{"formula": "tetragonal Tl2SeBr4Cl2", "sg": "I4/mmm, No. 139", "xc": "hybrid DFT (HSE06)", "calculated least direct gap [eV]": 2.70, "calculated band gap with spin-orbit coupling [eV]": 2.36}
{"formula": "hexagonal K3Ba3SbP2", "sg": "P-62m, No. 189", "xc": "r2SCAN+rVV10", "energy of formation [eV per atom]": -0.9}
{"formula": "monoclinic ClO2F7", "sg": "C2, No. 5", "xc": "r2SCAN+rVV10", "energy of formation [eV per atom]": -0.5}
{"formula": "trigonal Lu6SbTe5", "sg": "P-3m1, No. 164", "xc": "r2SCAN+rVV10", "net moment [μB per atom]": 0.0}
{"formula": "monoclinic Cs2CO3", "sg": "P21/c, No. 14", "xc": "DFT (r2SCAN)", "volume [Å³ per atom]": 21, "expt.": "volume 21.21 Å³/atom (diffraction)"}
{"formula": "orthorhombic CuHgSeCl", "sg": "Pmc21, No. 26", "xc": "r2SCAN+D4", "mean electron mass [electron masses]": 0.37}
{"formula": "SbAs3Te6", "sg": "P3m1", "xc": "DFT (r2SCAN)", "hole mass in the heaviest direction [mₑ]": 0.35, "holes' distance to the next band at their edge [eV]": 0.63, "electrons' least distance to the next band, among the states near their edge [eV]": 0.22, "holes' least distance to the next band, among the states near their edge [eV]": 0.26, "complexity factor of the electrons in r2SCAN": 9.3}
{"formula": "hexagonal Ca-Zn-Ga compound CaZnGa", "sg": "P-6m2, No. 187", "case": "wavelength: 574, thickness: 10", "xc": "DFT (PBEsol)", "chroma C*": 15, "share of sunlight that a flat surface absorbs [%]": 34, "share of daylight that a film 10 nm thick passes [%]": 35, "width of the hyperbolic range of photon energy [eV]": 0.00}
{"formula": "cubic beryllium tungsten oxide (BeWO4)", "sg": "F-43m, No. 216", "xc": "DFT (r2SCAN)", "net moment [μB per atom]": 0.0}
{"formula": "trigonal barium lead chloride (BaPb2Cl6)", "sg": "P31m, No. 157", "xc": "vdW-DF-cx", "density [g/cm³]": 5.17, "energy above competing phases [meV/atom]": 14}
{"formula": "rhombohedral CsSb(PO4)2", "sg": "R-3, No. 148", "xc": "DFT (r2SCAN)", "density [g/cm³]": 3.92, "energy above competing phases [meV/atom]": -36, "cohesive energy [eV/atom]": 4.92}
{"formula": "Na2TiMoO6", "sg": "R3", "xc": "hybrid DFT (HSE06)", "energy of formation [eV per atom]": -2.4}
{"formula": "BaH(BH4)", "sg": "F-43m", "xc": "r2SCAN+rVV10", "bulk modulus [GPa]": 31}
{"formula": "zircon-type ScPO4", "sg": "I41/amd", "xc": "r2SCAN+rVV10", "remark": "without LO-TO splitting", "top optical phonon [cm⁻¹]": 1086}
{"formula": "Li8ZrO6", "sg": "R-3", "xc": "hybrid DFT (HSE06)", "calculated least direct gap [eV]": 6.89}
{"formula": "monoclinic cesium rubidium thorium phosphide (Cs3Rb2ThP3)", "sg": "C2/m, No. 12", "xc": "r2SCAN+rVV10", "volume [Å³ per atom]": 41}
{"formula": "tetragonal LaBi2O4Cl", "sg": "P4/mmm, No. 123", "xc": "r2SCAN+rVV10", "density [g/cm³]": 7.76, "energy above competing phases [meV/atom]": -57, "cohesive energy [eV/atom]": 5.00}
{"formula": "rhombohedral calcium tantalum nitride (CaTaN2)", "sg": "R-3m, No. 166", "xc": "PBEsol, at 300 K with vibrations", "volume at 300 K with vibrations by PBEsol [Å³ per atom]": 11.93}
{"formula": "monoclinic In2O2(CO3)", "sg": "Cm, No. 8", "xc": "DFT (r2SCAN)", "energy of formation [eV per atom]": -1.6}
{"formula": "HgBr2", "sg": "I-42d", "xc": "r2SCAN+rVV10", "calculated band gap [eV]": 1.8, "expt.": "HgBr2 (Cmc21): band gap 3.6 eV (diffuse reflectance)"}
{"formula": "β-HfNI", "xc": "r2SCAN+D4", "energy of formation [eV per atom]": -1.6}
{"formula": "cotunnite-type PbBr2", "xc": "hybrid DFT (HSE06)", "calculated band gap [eV]": 4.1, "expt.": "optical gap 3.97 eV (8 K, polarized reflectance)"}
{"formula": "cubic Ti-Tc-Al compound TiTc2Al", "sg": "Fm-3m, No. 225", "xc": "PBEsol, at 300 K with vibrations", "volume at 300 K with vibrations by PBEsol [Å³ per atom]": 14.27}
{"formula": "orthorhombic TlSrPS4", "sg": "Pnma, No. 62", "xc": "r2SCAN+rVV10", "volume [Å³ per atom]": 25, "expt.": "volume 25.50 Å³/atom (293 K, diffraction)"}
{"formula": "tetragonal TaSiAs", "sg": "P4/nmm, No. 129", "xc": "r2SCAN+rVV10", "density [g/cm³]": 9.84, "energy above competing phases [meV/atom]": -50, "cohesive energy [eV/atom]": 5.98, "states at Fermi level [per eV per atom]": 0.24}
{"formula": "hexagonal Zr-Cu-Be compound ZrCu2Be3", "sg": "P6/mmm, No. 191", "xc": "r2SCAN, harmonic", "lowest optical phonon at Γ (negative if imaginary) by r2SCAN [cm⁻¹]": 176, "highest phonon at Γ without the LO shift by r2SCAN [cm⁻¹]": 584, "lowest phonon among the waves that double the cell (negative if imaginary) by r2SCAN [cm⁻¹]": 85, "most imaginary phonon (negative, or 0 if there is none) by r2SCAN [cm⁻¹]": 0, "top of the phonon spectrum by r2SCAN [cm⁻¹]": 622, "mean phonon frequency by r2SCAN [cm⁻¹]": 311}
{"formula": "BaNb2O6", "sg": "Pbam", "xc": "DFT (r2SCAN)", "density [g/cm³]": 5.57, "cohesive energy [eV/atom]": 6.67, "expt.": "BaNb2O6 (phase not stated): density 5.44 g/cm³"}
{"formula": "trigonal lithium copper silicide (Li5Cu2Si2)", "sg": "P-3m1, No. 164", "xc": "DFT (r2SCAN)", "volume [Å³ per atom]": 13}
{"formula": "hexagonal strontium oxide (SrO)", "sg": "P63/mmc, No. 194", "xc": "DFT (r2SCAN)", "density [g/cm³]": 5.04, "energy above competing phases [meV/atom]": 48, "cohesive energy [eV/atom]": 5.25, "expt.": "SrO (Fm-3m): cohesive energy 5.2 eV per atom (atomization enthalpy at 298 K, from measured heats, thermochemical cycle); SrO (cubic, Fm-3m): density 5.1 g/cm³ (298 K)"}
{"formula": "orthorhombic Ca-Mg-Al compound CaMgAl", "sg": "Imma, No. 74", "xc": "DFT (r2SCAN)", "width of the hyperbolic range of photon energy [eV]": 0.00, "chroma C*": 7, "lightness L*": 85, "redness a*": 2, "yellowness b*": 7, "least plasma energy over polarisations [eV]": 4.65}
{"formula": "Sc2Se3", "sg": "Fddd", "xc": "hybrid DFT (HSE06)", "energy of formation [eV per atom]": -1.9}
{"formula": "cubic rubidium chloride (RbCl)", "sg": "F-43m, No. 216", "xc": "DFT (PBEsol)", "energy of formation [eV per atom]": -1.9, "expt.": "RbCl (B1, Fm-3m): formation enthalpy -435.4 kJ/mol (298.15 K)"}